Simulation summary

monoclinic ordered Al0.5Ga0.5P0.5As0.5 (space group Cm, No. 8) | r2SCAN | calculated energy gap 1.68 eV
CdZnF4 (space group Cmmm), (100) surface, 13.9 Å film | PBE0@PBE | calculated energy gap 5.38 eV
AgInS2 (space group Pna21), (010) surface, 8.2 Å film | HSE06@PBE | calculated energy gap 2.32 eV [measured: bulk AgInS2 (Pna21): band gap = 1.94 eV (powder, diffuse reflectance)]
orthorhombic TaGa2Ag (space group Fmmm, No. 69) | PBEsol | calculated energy gap 0.00 eV
B4 zinc monoxide, (10-10)-oriented surface, 11.4 Å slab | PBE+D3 | calculated energy gap 0.90 eV [measured: bulk ZnO (wurtzite, P63mc): band gap = 3.4 eV (300 K)]
orthorhombic ordered Sn0.5Ge0.5Se0.5Te0.5 (space group Pmc21, No. 26), freestanding sheet, number of layers: 3 | HSE06@PBE | calculated energy gap 1.07 eV
monoclinic ordered Mg0.5Zn0.5O (space group Cm, No. 8) | HSE06@PBE | calculated energy gap 3.84 eV [measured: Mg0.5Zn0.5O (alloy, P63mc): band gap = 4.5 eV (film)]
monoclinic ordered AlP0.75As0.25 (space group Cm, No. 8), (010)-oriented surface, 5.9 Å slab | PW91 | calculated energy gap 0.41 eV
L11 PtPd (space group R-3m, No. 166), (11-20)-oriented surface, 9.6 Å slab | PBEsol | calculated energy gap 0.00 eV
monoclinic Ca4SeS3O12 (space group Pm, No. 6) | r2SCAN | calculated energy gap 4.41 eV
monoclinic ordered Pb2Mo0.5W0.5O5 (space group Cm, No. 8) | HSE06@PBE | calculated energy gap 4.24 eV
cubic ordered Sn0.125Si0.375Ge0.5 (space group P-43m, No. 215) | LDA (remark: doubtful: the gap is so narrow that the bands may be crossed or inverted) | calculated energy gap 0.09 eV
Sr2ZrTiO6 (space group I4/m), (100) surface, 11.2 Å film | B3LYP | calculated energy gap 4.86 eV
CaCdF4 (space group C2/m) | HSE06@PBE | calculated energy gap 6.45 eV
rhombohedral CdSnSb2 (space group R3m, No. 160), (11-20)-oriented surface, 4.6 Å slab | PBEsol | calculated energy gap 0.69 eV
As2Se2S, freestanding sheet | HSEsol | calculated energy gap 2.71 eV
orthorhombic GeAsSe (space group Pnna, No. 52), freestanding sheet, number of layers: 2 | HSEsol | calculated energy gap 2.46 eV
rhombohedral ScSbSe2Te (space group R3m, No. 160) | r2SCAN | calculated energy gap 0.66 eV
monoclinic PdTaNbS6 (space group Cm, No. 8), freestanding sheet, number of layers: 2 | PBE | calculated energy gap 0.00 eV
trigonal Mg2PCl (space group P3m1, No. 156), (11-20)-oriented surface, 11.9 Å slab | HSE06@PBE | calculated energy gap 2.32 eV
WMo2S6 (space group Cm) | HSE06@PBE | calculated energy gap 1.33 eV
CuAlH4 (space group Cmmm), (100) surface, 5.9 Å film | PBE | calculated energy gap 0.63 eV
rhombohedral PbSiAs2 (space group R3m, No. 160), freestanding sheet, number of layers: 2 | PBE+D3(BJ) | calculated energy gap 0.00 eV
KNaH2SeS (space group Pm) | PBE0+D3(BJ) | calculated energy gap 4.37 eV